Task: estimate the HSE06@PBE result for PbFCl-type BaFI (+1.6% strain along the [100] axis, no transverse cell relaxation).
Answer: calculated Eg (direct) 4.852 eV

Task: estimate the optB88-vdW result for hexagonal ordered ScGa0.5Al0.5O3 (space group P-6m2, #187) (uniaxial strain ε = +2.4% along [11-20]).
Answer: calculated Eg (direct) 3.434 eV

Task: estimate the HSE06@PBE result for orthorhombic MgSeO4 (space group Cmcm, #63) (at the lattice parameters of MgSO4).
Answer: calculated Eg (direct) 5.306 eV

Task: estimate the LAK result for CdZn3S2Se2 (space group Cmm2) (+1.6% biaxial strain in the (100) plane).
Answer: calculated Eg (direct) 1.911 eV

Task: estimate the PBEsol result for CdSnO3 (space group R32) (-1.5% biaxial strain in the (11-20) plane).
Answer: calculated Eg (direct) 0.527 eV
In the lab, unstrained CdSnO3 (Pnma) shows a band gap of 3.0 eV (powder).

Q: What does GW (G0W0@PBE) give for orthorhombic LiNbO3 (space group Amm2, #38)?
A: The calculated Eg (direct) is 4.935 eV.
In the lab, LiNbO3 (R3c) shows a smallest direct gap of 4.12 eV (optical absorption).

Q: What does PBEsol give for tetragonal PbZrO3 (space group P4mm, #99) (at the lattice parameters of PbTiO3) (remark: doubtful)?
A: The calculated Eg (direct) is 2.498 eV.

Task: estimate the PBE0 result for LiSbTi2S6 (space group R3) (-0.75% uniaxial strain along [0001]).
Answer: calculated Eg (direct) 1.892 eV

Q: What does HSE06@PBE give for monoclinic La3YO6 (space group Pm, #6)?
A: The calculated Eg (direct) is 5.756 eV.

Q: What does B3LYP give for cubic ordered Ba0.5Sr0.5TiO3 (space group Fm-3m, #225)?
A: The calculated Eg (direct) is 3.618 eV.
Experimentally, Ba0.5Sr0.5TiO3 (alloy, Pm-3m) has a smallest direct gap of 3.96 eV (film, optical transmittance).

Task: estimate the PBE result for columbite TiO2 (-1% (001) biaxial strain).
Answer: calculated Eg (direct) 2.675 eV
Experiment gives unstrained TiO2 (anatase, I41/amd) a smallest direct gap of 3.5 eV.

Task: estimate the PBE result for trigonal Hf2ZrO6 (space group P-3m1, #164).
Answer: calculated Eg (direct) 3.769 eV